DFT results

[PBEsol] Cs2AgTlCl6 (space group P4/mmm, tetragonal) (remark: doubtful): c-axis lattice parameter = 10.55 Å
[LDA] In2AlB3N6 (space group P-6): computed smallest direct gap = 1.988 eV
[CHGNet 0.3.0 (machine-learned potential)] NbTa2O6 (space group P-3m1, trigonal), (0001)-plane biaxial strain: +1.2% (remark: without LO-TO splitting): highest-frequency Γ mode without LO–TO splitting = 513 1/cm
[PBE+D3] MgZnO2 (space group P3m1, trigonal), P3m1 ordering, 33% unlike pairs (remark: doubtful: it includes the strain energy of another functional's geometry): ΔE_f = -2.11 eV atom⁻¹
[RPBE+D3] zinc-blende aluminium phosphide (space group F-43m, cubic), at a pressure of 6 GPa: mean electronic dielectric constant ε_∞ = 7.924, long-wavelength refractive index n_∞ averaged over polarisation directions = 2.815, optical birefringence (extraordinary minus ordinary) = 0.000; vs measured: AlP (F-43m) at ambient pressure: electronic permittivity 7.5 (300 K), refractive index 2.95 (at the band-gap energy)
[HSE06@PBE] Hf3GeO8 (space group Pmm2), at 3 GPa: computed E_gap = 3.71 eV
[PBE] Ni5AuZn6 (space group Pmmm), +3% biaxial strain in the (100) plane: V/N = 12.9 Å³/atom
[PBEsol] YScN2 (space group P4/mmm, tetragonal): elastic stiffness coefficient c44 = 141.3 GPa
[PBE] Zn2As3I (space group C2/c, monoclinic): ΔE_f = -0.25 eV atom⁻¹
[LDA] GeSi2O6 (space group C2, monoclinic): effective mass of electrons = 0.59 m_e
[revPBE] Zr4Nb2C3N3 (space group P-3m1), P-3m1 order with 17% unlike pairs (remark: doubtful: it includes the strain energy of another functional's geometry): ΔE_f = -1.13 eV atom⁻¹
[PET-OMAD-S (machine-learned potential)] W2CSi (space group R-3m, rhombohedral): V/N = 12.5 Å³/atom
[r²SCAN] KNa2AgO2 (space group I4mm, tetragonal): V/N = 18.2 Å³/atom
[PBEsol] InAlSb2 (space group Cm, monoclinic): shortest In nearest-neighbor distance = 2.789 Å
[LDA] hcp Co (space group P63/mmc): V/N = 10.0 Å³/atom; vs measured: volume 11.08 Å³/atom (diffraction)
[PBE] Al2NP (space group R3m, rhombohedral), -0.75% strain applied along the [0001] axis: average lateral strain = 0.168 %
[MACE-MPA-0 (machine-learned potential)] BaSnHfZrO6 (space group I-4, tetragonal): V/N = 14.6 Å³/atom
[HSE06@PBE] Re2O4Cl5 (space group P1, triclinic), (001) biaxial strain, ε_∥ = +1.5%, ε_⊥ = 0: computed E_gap = 2.08 eV
[PBEsol] B2 HfCo (space group Pm-3m, cubic) (remark: not the ground state; doubtful): S-wave velocity of the polycrystalline material = 1.906 km s⁻¹, θ_D from the mean sound velocity = 259.5 K
[PBEsol] trimanganese carbide (space group Pnma, orthorhombic): ΔE_f = -0.21 eV atom⁻¹; vs measured: formation enthalpy -3.6 kcal/mol (298 K)
[LDA] MoSeTe (space group P-6m2, hexagonal), P-6m2 ordering, 7% unlike pairs (remark: doubtful: it includes the strain energy of another functional's geometry): relative energy taking the P-6m2 atomic ordering with 0% unlike-species pairs as zero = -1.558 meV atom⁻¹
[LDA] La2PdO4 (space group I4/mmm), on the lattice of La2CuO4: computed E_gap = 0.00 eV
[PET-OMAD-S (machine-learned potential)] ZrTi7Si8 (space group Pmmm, orthorhombic): lowest optical phonon frequency at Γ (imaginary shown as negative) = 46.24 1/cm
[PBEsol] Mg5Cd3S8 (space group P-4, tetragonal), uniaxial ε_[100] = +1%, ε_⊥ = 0: ΔE vs. the undeformed cell = 0.406 meV atom⁻¹, uniaxial tensile stress (negative in compression) = 0.720 GPa
[PBE] TaNbO5 (space group Pm, monoclinic), (001)-plane biaxial strain: +3% (remark: doubtful): effective mass of electrons = 0.44 m_e
[LDA] wurtzite MgO (space group P63mc), on the lattice of ZnO: effective mass of electrons = 0.33 m_e
[LDA] HfNb3Se8 (space group P-4m2), at 1 GPa (remark: doubtful): near-Fermi-level density of states (DOS, window half-width ≈ 0.4 eV) = 0.836 states/eV per atom
[SevenNet-l3i5 (machine-learned potential)] zinc-blende ZnSe (space group F-43m): V/N = 23.6 Å³/atom; vs measured: volume 22.76 Å³/atom (diffraction)
[r²SCAN] strontium diiodide (space group Fm-3m, cubic), (001)-plane biaxial strain: +1.5% (remark: doubtful): effective mass of electrons = 0.53 m_e
[PBEsol] KNaO (space group F-43m, cubic), at a pressure of 10 GPa: computed smallest direct gap = 2.981 eV
[PBE] GeSiO4 (space group Cmmm, orthorhombic), +2% strain applied along the [010] axis: V/N = 9.0 Å³/atom
[MACE-MPA-0 (machine-learned potential)] YHfZr3AlN2 (space group P3m1, trigonal): V/N = 18.0 Å³/atom